rock-salt CdSe was studied in DFT (r2SCAN), where its mean atomic volume equals 23.0 Å^3/atom. Experiment gives CdSe (P63mc) a volume of 28.05 Å³/atom (diffraction).

Within DFT (r2SCAN), Ba3 O9 Ru2(11$\bar{2}$6) [R$\bar{3}$c] is found to have a surface energy γ of 0.54 J/m².

Cu9 Dy1 Mg2 [P6$_{3}$/mmc] was studied in DFT (r2SCAN), where its incompressibility equals 114 GPa.

Within an optimally tuned hybrid (PBE-based, with a spin-orbit correction), La1 N4 P1 Zn2 [I$\bar{4}$2m] is found to have a calculated E$_{g}$,dir − E$_{g}$,fund (OT hybrid functional) of 0.54 eV.

Within DFT (r2SCAN), a neutral O vacancy in V3MoO6 [R3] (O-rich) is found to have a formation enthalpy of 5.58 eV.

Cu1 K1 S3 Zr1 [Cmcm] was studied in DFT (r2SCAN), where its crystallographic density D$_{x}$ equals 3.71 g/cm³, its E$_{compound}$ − E$_{competing}$ phases equals -73 meV/atom and its crystal binding energy relative to isolated atoms equals 4.70 eV per atom.

Heusler Co$_{2}$FeGe [Fm$\bar{3}$m] was studied in r²SCAN+rVV10, where its mean atomic volume equals 11.5 Å^3/atom.

Within DFT (r2SCAN), Rb2Zn5As4 [Cmcm] is found to have an E$_{f}$ of -0.44 eV per atom.